Calculated properties

## CaZnCl4, 2D sheet
DFT (PBE) results
E_f: -1.81 eV per atom

## NaHo4Co10P10 (I4/m, #87)
DFT (PBE) results
E_f: -0.94 eV per atom

## In6P5Sb (Cm, #8), +0.5% uniaxial strain along [100]
DFT (PBEsol) results
strain-induced change in total energy: 0.116 meV per atom
uniaxial stress (+ tensile, − compressive): 0.281 GPa

## Ta (Im-3m)
DFT (PBE) results
average volume per atom: 18.3 Å3/atom
observed: volume 18.01 Å³/atom (diffraction)

## VSeTe (P-6m2, #187)
DFT (PBE) results
electronic DOS in a window of about ±0.2 eV centered on the Fermi energy: 0.541 states/eV per atom
spin polarization ratio near the Fermi energy: -35.76 %
largest local spin magnetic moment μ_spin: 1.149 Bohr magnetons

## α-cristobalite-like CO2
PET-OMAD-S (machine-learned potential) results
average volume per atom: 7.5 Å3/atom
observed: CO2 (Pa-3): volume 14.82 Å³/atom (150 K, diffraction)

## BiRuAl2O6 (R3, #146)
SevenNet-l3i5 (machine-learned potential) results
second-order elastic constant C44: 69.92 GPa

## Rb2KAsF6 (Fm-3m, #225)
MS2 results
orientationally averaged effective hole mass (harmonic average): 2.073 m_0

## Sc4GeTe7 (P-3m1, #164)
r2SCAN+rVV10 results
average volume per atom: 29.6 Å3/atom

## face-centered cubic Au
DFT (PBE) results
compression modulus: 140 GPa
observed: bulk modulus 171 GPa (isothermal)

## BaO (P6_3/mmc, #194)
GW (G₀W₀@PBE) results
calculated energy band gap: 3.22 eV
observed: BaO (rocksalt, Fm-3m): band gap 4.0 eV

## Co3TlN (Pm-3m)
DFT (PBE) results
electronic DOS in a window of about ±0.2 eV centered on the Fermi energy: 0.661 states/eV per atom
spin polarization ratio near the Fermi energy: -41.67 %
G_VRH: 81.19 GPa
VRH Young's modulus: 212.7 GPa
second-order elastic constant C11: 295.0 GPa
second-order elastic constant C12: 132.2 GPa